Simulation summary

formula	symmetry	case	theory	result	experiment
CaAl2SiO6	Cc	at T = 600 K	DFT (r2SCAN)	κ_lat (a axis) 4.1 W/mK; κ_ph ∥ b 4.3 W/mK; lattice part of the thermal conductivity along c 4.9 W/mK	-
Zn2SiTe4	I-42m	at 300 K	r2SCAN+rVV10	κ_lat (a axis) 4.7 W/mK; κ_ph ∥ b 4.7 W/mK; lattice part of the thermal conductivity along c 6.8 W/mK	-
Ca5VN5	Pbcm	at T = 300 K	DFT (r2SCAN)	lattice thermal conductivity 4.3 W/mK; lattice thermal conductivity κ_pure of isotopically pure material 4.4 W/mK; lattice thermal conductivity at a grain size of 100 nm 3.2 W/mK; lattice thermal diffusivity α_L 2.0 mm²/s; volumetric specific heat at constant volume 2.16 MJ/(m³ K); anharmonic phonon line width in % of frequency (heat-capacity-weighted average) 2.1	-
InGeS3	C2/m	at T = 600 K	r2SCAN+rVV10	lattice thermal conductivity 1.3 W/mK; lattice thermal conductivity κ_pure of isotopically pure material 1.3 W/mK; lattice thermal conductivity at a grain size of 100 nm 1.1 W/mK; lattice thermal diffusivity α_L 0.71 mm²/s; volumetric specific heat at constant volume 1.78 MJ/(m³ K); anharmonic phonon line width in % of frequency (heat-capacity-weighted average) 5.8	-
rock-salt magnesium selenide	Fm-3m	at T = 300 K	DFT (r2SCAN)	lattice thermal conductivity 11 W/mK; lattice thermal conductivity κ_pure of isotopically pure material 11 W/mK; lattice thermal conductivity at a grain size of 100 nm 5.2 W/mK; lattice thermal diffusivity α_L 5.6 mm²/s; volumetric specific heat at constant volume 1.91 MJ/(m³ K); anharmonic phonon line width in % of frequency (heat-capacity-weighted average) 3.2	-
V2MoF8	C2/m	at T = 300 K	r2SCAN+U	lattice thermal conductivity 5.7 W/mK; lattice thermal conductivity κ_pure of isotopically pure material 5.7 W/mK; lattice thermal conductivity at a grain size of 100 nm 4.2 W/mK; lattice thermal diffusivity α_L 2.1 mm²/s; volumetric specific heat at constant volume 2.72 MJ/(m³ K); anharmonic phonon line width in % of frequency (heat-capacity-weighted average) 2.3	-
Gd2TeS2	P-3m1	at T = 300 K	r2SCAN+rVV10	κ_lat (a axis) 3.6 W/mK; κ_ph ∥ b 3.6 W/mK; lattice part of the thermal conductivity along c 4.0 W/mK	-
RbGaSbH	P3m1	at T = 300 K	r2SCAN+rVV10	lattice thermal conductivity 3.5 W/mK; lattice thermal conductivity κ_pure of isotopically pure material 3.6 W/mK; lattice thermal conductivity at a grain size of 100 nm 2.8 W/mK; lattice thermal diffusivity α_L 2.8 mm²/s; volumetric specific heat at constant volume 1.28 MJ/(m³ K); anharmonic phonon line width in % of frequency (heat-capacity-weighted average) 1.5	-
perovskite praseodymium scandium oxide	-	at T = 300 K	DFT (r2SCAN)	lattice thermal conductivity 5.6 W/mK; lattice thermal conductivity κ_pure of isotopically pure material 5.6 W/mK; lattice thermal conductivity at a grain size of 100 nm 3.3 W/mK; lattice thermal diffusivity α_L 2.2 mm²/s; volumetric specific heat at constant volume 2.53 MJ/(m³ K); anharmonic phonon line width in % of frequency (heat-capacity-weighted average) 2.4	-
Ca3Mg2Cu2As4	P-3m1	at T = 600 K	DFT (r2SCAN)	lattice thermal conductivity 2.0 W/mK; lattice thermal conductivity κ_pure of isotopically pure material 2.0 W/mK; lattice thermal conductivity at a grain size of 100 nm 1.7 W/mK; lattice thermal diffusivity α_L 1.0 mm²/s; volumetric specific heat at constant volume 1.92 MJ/(m³ K); anharmonic phonon line width in % of frequency (heat-capacity-weighted average) 3.0	-
xenotime YPO4	I41/amd	at 300 K	DFT (r2SCAN)	κ_lat (a axis) 15 W/mK; κ_ph ∥ b 15 W/mK; lattice part of the thermal conductivity along c 23 W/mK	thermal conductivity 12.02 W/(m K) (polycrystal, 98% dense, 293 K, from thermal diffusivity and specific heat)
Pr3Si2O8Cl	C2/c	at 600 K	DFT (r2SCAN)	κ_lat (a axis) 1.1 W/mK; κ_ph ∥ b 1.1 W/mK; lattice part of the thermal conductivity along c 1.4 W/mK	-